Calculated properties

[mTASK] NbSeSI2 (P-1, No. 2): calculated smallest direct gap = 2.031 eV
[WC] Ni5Si(001) (Pmmn, No. 59), d_slab = 9.8 Å: work function = 4.3 eV
[r2SCAN+SOC] SrKSb(10-10) (P63/mmc, No. 194), d_slab = 10.0 Å: electron affinity = 3.6 eV
[r2SCAN] YB(100) (Cmcm, No. 63), d_slab = 3.5 Å (remark: doubtful): density of states within about 0.2 eV of the Fermi level = 0.505 states/eV per atom
[r2SCAN] Mg4K2Cs2Sb3As (I4mm, No. 107): formation energy = -0.7 eV/atom
[MS-B86bl] InGa2P3 (C2/m), (100) surface, 17.9 Å film (remark: doubtful: it includes the strain energy of another functional's geometry): surface energy = 0.7 J/m2
[HSE06] Ga3Ni2RhZr3(10-10) (P-62m, No. 189), d_slab = 17.9 Å: calculated band gap = 0.0 eV
[r2SCAN+rVV10] Rb4ICl7 (Amm2) (remark: doubtful): hole mass (harmonic mean over directions) = 1.337 m_e
[r2SCAN] scheelite-type yttrium vanadate, bismuth replacing yttrium, 25% Bi doping: calculated widest gap near the Fermi level = 2.823 eV, calculated gap between filled and empty levels = 2.823 eV; vs lab value: undoped YVO4 (zircon, I41/amd): band gap 3.8 eV (single crystal, optical absorption and reflectance)
[PBEsol] Ti6PdSb (Pm-3), Co substituting for Pd, 1 in 4 (remark: doubtful: the average over energy may be far from the value at the Fermi level itself, and can even change the other way): density of states within about 0.4 eV of the Fermi level = 1.168 states/eV per atom
[PBEsol] Zr8N2O3 (C2/m, No. 12): elastic Debye temperature = 516.2 K
[HSE06] MnK2Cl4Br2(101) (I4/mmm, No. 139), d_slab = 5.7 Å: mean distance to the nearest neighbour = 2.529 Å, distance between the film's outermost nuclei = 3.210 Å, shortest distance between two atoms = 2.278 Å